Calculated properties

- Ga2AlSbAs2 [Imm2]: GGA-PBE formation energy -0.29 eV per atom
- dilithium selenide (Li2Se) [Fm-3m]: GGA-PBE (remark: doubtful: it includes the strain energy of another functional's geometry) formation energy -1.26 eV per atom [observed: formation enthalpy = -442.3 kJ/mol, or -1.528 eV/atom (calorimetry)]
- Ta2W3CN4 [I4/mmm]: GGA-PBE (remark: doubtful: it includes the strain energy of another functional's geometry) formation energy -0.32 eV per atom
- In2AuSn [P-3m1]: GGA-PBE formation energy -0.04 eV per atom
- LiAuGa2 [Fm-3m]: SevenNet-0 (machine-learned potential) formation energy -0.34 eV per atom
- InBeP [P4/nmm]: r²SCAN (remark: doubtful: it includes the strain energy of another functional's geometry) formation energy -0.14 eV per atom
- Ag3Pd3Sn2 [P-6m2]: MACE-MPA-0 (machine-learned potential) formation energy -0.25 eV per atom
- Sc4N3F3 [C2]: PET-MAD-S 1.6 (machine-learned potential) formation energy -2.80 eV per atom
- θ-Al2Cu [I4/mcm]: GGA-PBEsol formation energy -0.18 eV per atom [observed: formation enthalpy = -9.75 kcal/mol (298 K)]
- VTa2N3 [P-6m2]: GGA-PBEsol formation energy -1.28 eV per atom
- ordered W0.5Mo0.5O3 [Cmmm]: GGA-PBEsol formation energy -2.04 eV per atom
- TiNbN2 [P321]: GGA-PBEsol formation energy -1.48 eV per atom
- PbGeSi4 [P3m1]: GGA-PBE formation energy 0.22 eV per atom
- ordered SnS0.5SeTe0.5 [P-3m1]: MACE-MPA-0 (machine-learned potential) (remark: doubtful: it includes the strain energy of another functional's geometry) formation energy -0.09 eV per atom
- Bi2RuFeO6 [R3]: vdW-DF-C09 (remark: not the ground state; doubtful: it includes the strain energy of another functional's geometry) formation energy -1.38 eV per atom
- InVP2Br2 [P-6m2]: SCAN (remark: doubtful: it includes the strain energy of another functional's geometry) formation energy -0.42 eV per atom